{"compound": "CaAl9TiO18B", "space_group": "P6_3/m", "method": "r2SCAN", "average volume per atom [Å³ per atom]": 9.1}
{"compound": "FeNi9Li6O20", "space_group": "P-1", "method": "r²SCAN+U", "average volume per atom [Å³ per atom]": 9.4}
{"compound": "Li2MgO2", "space_group": "P-3m1", "method": "r2SCAN", "average volume per atom [Å³ per atom]": 8.4}
{"compound": "YVO8Se2", "space_group": "P2_1/c", "method": "r2SCAN", "average volume per atom [Å³ per atom]": 16.2, "experiment": "YVO8Se2 (Aem2): volume = 12.89 Å³/atom (298 K, diffraction)"}
{"compound": "Hf2Sr3O7", "space_group": "Ccce", "method": "r2SCAN", "average volume per atom [Å³ per atom]": 14.6}
{"compound": "sodalite-type Al6Ca4O12S", "space_group": "I-43m", "method": "r2SCAN", "average volume per atom [Å³ per atom]": 16.0}
{"compound": "Ti8O2N3", "space_group": "R-3m", "method": "r2SCAN", "average volume per atom [Å³ per atom]": 11.4}
{"compound": "Ta3Cu2", "space_group": "I4/mmm", "method": "r2SCAN", "average volume per atom [Å³ per atom]": 15.6}